| compound | space group | system | method | remark | result | measured |
|---|---|---|---|---|---|---|
| P | R-3m | - | rVV10 | - | volume 25.7 Å³ per atom | P (Cmce): volume 19.03 Å³/atom (293 K, diffraction) |
| Pb5GeO8 | P-1 | (001) in-plane biaxial strain of +1% | r2SCAN+rVV10 | - | distance from lead to the furthest atom in its first coordination sphere 2.503 Å; (001) out-of-plane strain -1.098 % | - |
| YHfN2 | R-3m | - | PBEsol | - | volume 12.6 Å³ per atom | - |
| Pt2Cu3Al2 | R3m | - | r²SCAN | - | DOS within ~0.2 eV of E_F 0.400 states/eV per atom | - |
| CaIn2BaCl6 | R3 | - | MS2 | doubtful: it includes the strain energy of another functional's geometry | E_form -1.85 eV/atom | - |
| BaMoS3 | Pm-3m | - | r²SCAN | doubtful | Hill-averaged shear modulus G_H 37.08 GPa; VRH Young's modulus 98.29 GPa; elastic constant C11 133.8 GPa; elastic constant C12 73.75 GPa; Poisson's ratio (Hill) 0.325; isotropic aggregate V_P 5.371 km s⁻¹ | - |
| bismuth telluride | Fdd2 | under biaxial strain of +2% in the (100) plane, other dimensions fixed | PET-OMat-S (machine-learned potential) | doubtful: it relaxed to a cell whose proportions differ from the given one's by over 8% | strain energy per atom 2.734 meV atom⁻¹; average in-plane normal stress (+ tensile, − compressive) 0.527 GPa | - |
| Cs2K2Zn4Sb3P | Cm | +0.8% uniaxial strain along [001] | r²SCAN | - | volume 32.1 Å³ per atom | - |
| Mg2SnSiN4 | I-4 | - | r²SCAN | - | static relative permittivity 8.9 | - |
| CdSbP | C2 | - | BEEF-vdW | - | volume 28.2 Å³ per atom | - |
| Sn7Ge7Si2 | P3m1 | under biaxial strain of -3% in the (10-10) plane, other dimensions fixed | PBEsol | - | strain energy per atom 23.70 meV atom⁻¹; average in-plane normal stress (+ tensile, − compressive) -4.745 GPa | - |
| Y4Au3Sb | I4/mmm | at the lattice parameters of Ca4Au3Sb | HSE12s | - | DOS within ~0.2 eV of E_F 0.537 states/eV per atom | - |
| Cd3ZnSTe3 | R3m | - | r2SCANh | - | calculated lowest direct band-gap energy E_dir 1.226 eV; optical transition energy (median) 5.384 eV | - |
| HfScRu | Pmmm | - | PBEsol | - | E_form -0.43 eV/atom | - |
| C20H20S2 | P-1 | - | r2SCAN+D3(BJ) | doubtful: two programs disagree under rVV10 | conduction-band effective mass 2.33 m_0 | - |
| Mg4Sc6HfZr | I4/mmm | under biaxial strain of +2% in the (001) plane, other dimensions fixed | r²SCAN | - | DOS within ~0.4 eV of E_F 1.033 states/eV per atom; strain energy per atom 7.048 meV atom⁻¹; average in-plane normal stress (+ tensile, − compressive) 2.350 GPa | - |
| CdZn4O5 | Immm | - | BEEF-vdW | - | conduction-band effective mass 0.16 m_0 | - |
| Sr4CaHg | P4/mmm | - | r2SCAN+D3(BJ) | - | DOS within ~0.2 eV of E_F 1.145 states/eV per atom | - |
| MoMg6 | Fm-3m | - | PET-OMat-S (machine-learned potential) | - | min. optical phonon freq. at Γ (imag. as negative) -39.08 cm-1 | - |
| Mn6NiBi2 | P-62m | - | BEEF-vdW | not the ground state | volume 18.6 Å³ per atom | - |
| YScAu2Cd2 | P4/mmm | - | SCAN | - | DOS within ~0.2 eV of E_F 0.428 states/eV per atom | - |
| VSiC2 | P3m1 | +0.5% uniaxial strain along [11-20] | r²SCAN | - | DOS within ~0.4 eV of E_F 0.357 states/eV per atom; strain energy per atom 0.293 meV atom⁻¹; σ_uniaxial (tensile > 0) 1.682 GPa | - |
| MgCrSi4O10 | P4/ncc | - | r²SCAN | - | E_form -2.85 eV/atom | - |
| Zr3Ga4 | Immm | - | r²SCAN | - | crystal density 7.030 g/cm^3; mean nearest-neighbour (NN) spacing 2.589 Å; a-axis lattice constant 3.819 Å; lattice constant b 3.912 Å; c-axis lattice parameter 17.47 Å; average first-shell bond length around the Ga site 2.415 Å | - |
| Y2AgGe6 | Amm2 | - | r²SCAN | doubtful: the k-mesh, or the interpolation on it, may be too coarse | DOS within ~0.2 eV of E_F 0.256 states/eV per atom | - |
| Cs2FeBrF6 | I4/mmm | ferromagnetic (110) planes stacked antiferromagnetically | LDA+U | - | net spin moment 0.00 μ_B/atom | - |
| BaEr2MnO5 | Immm | - | PET-OMat-S (machine-learned potential) | - | K_0 115 GPa | - |
| MgBeSnPbP4 | Ama2 | - | PET-OMAD-S+D3(BJ) (machine-learned potential) | - | E_form -0.06 eV/atom | - |
| Cd2Zn2Se3Te | C2 | - | mBEEF | - | calculated lowest direct band-gap energy E_dir 1.403 eV | - |
| TiGeSi2O8 | P3 | - | optB88-vdW | - | conduction-band effective mass 3.06 m_0 | - |
| antimony pentachloride | P2_1/c | pressure: 4 GPa | vdW-DF3-opt2 | - | calculated lowest direct band-gap energy E_dir 1.594 eV | - |
| InPt5Pd2 | I4/mmm | - | r²SCAN | - | DOS within ~0.2 eV of E_F 1.058 states/eV per atom | - |